With PBEsol, we obtain for ScMg (Pm-3m) (constrained to the ScAg lattice) a density of electronic states g(E) within roughly 0.2 eV on either side of the Fermi level of 1.170 states/eV per atom and an average band velocity magnitude at EF of 3.139 10⁵ m/s.
With PET-MAD-S 1.6+D3(BJ) (machine-learned potential), we obtain for Na8Ti3SnO12 (C2) (external pressure of 4 GPa) an average volume per atom of 11 Å³ per atom.
With PBE+D3(BJ), we obtain for NbWS2Te2 (P3m1) a density of electronic states g(E) within roughly 0.2 eV on either side of the Fermi level of 0.640 states/eV per atom, a modulus of rigidity (Hill average) of 20.27 GPa, a VRH Young's modulus of 53.68 GPa, a C11 of 151.9 GPa, a C12 of 33.93 GPa and a C13 of 15.02 GPa.
With MACE-MPA-0 (machine-learned potential), we obtain for ZrHfO4 (P4/mmm) an average volume per atom of 11 Å³ per atom.
With PET-MAD-S 1.6 (machine-learned potential), we obtain for rock-salt HfC (Fm-3m) (+2% uniaxial strain along [001]) (remark: without LO-TO splitting) a maximum zone-center phonon frequency (no LO-TO splitting) of 424 cm^-1.
Calculations on CdZnSe2 (P3m1) with r2SCAN yield a ρ of 5.404 g/cm^3, an average nearest-neighbor distance ⟨dNN⟩ of 2.522 Å, a cell parameter a of 4.160 Å, a cell length c of 27.53 Å and an avg. NN distance at the Se site (4 neighbors) of 2.562 Å.
Calculations on WZ InAs with PET-OMat-S (machine-learned potential) yield an average volume per atom of 30 Å³ per atom. In the lab, InAs (F-43m) shows a volume of 27.79 Å³/atom (diffraction).
With PBEsol, we obtain for fluorite-type SnO2 an average volume per atom of 11 Å³ per atom. Measurements on SnO2 (P42/mnm) find a volume of 11.92 Å³/atom (diffraction).
With PBE, we obtain for SnZrSe4 (I-4) (+3% (001) biaxial strain) an average volume per atom of 36 Å³ per atom.
With PBE+D3(BJ), we obtain for Mo4S5Te3 (Pm) ([010] axis strained uniaxially by +3%) a calculated minimum direct band gap of 0.851 eV.
With MACE-MPA-0 (machine-learned potential), we obtain for C2SiN4 (Cc) a heat of formation of 0.2 eV/atom.
Calculations on InAlN2 (Cm) with PET-OMAD-S (machine-learned potential) yield an average volume per atom of 13 Å³ per atom.
Calculations on In6P5As (Pmm2) with GFN1-xTB (tight binding) yield a lowest optical-branch frequency at the BZ center (negative for an imaginary mode) of 34.91 cm^-1.
Calculations on SiO2 (P6_222) (+1% (10-10) biaxial strain) with BKS (force field) yield an average volume per atom of 14 Å³ per atom. Measurements on unstrained SiO2 (P6222) find a volume of 13.23 Å³/atom (diffraction).
Calculations on GeSi7 (P-43m) with PBE (remark: without LO-TO splitting) yield a maximum zone-center phonon frequency (no LO-TO splitting) of 491 cm^-1.
Calculations on Mg5Se4Te (Imm2) with PET-OMAD-S (machine-learned potential) (remark: without LO-TO splitting) yield a maximum zone-center phonon frequency (no LO-TO splitting) of 300 cm^-1.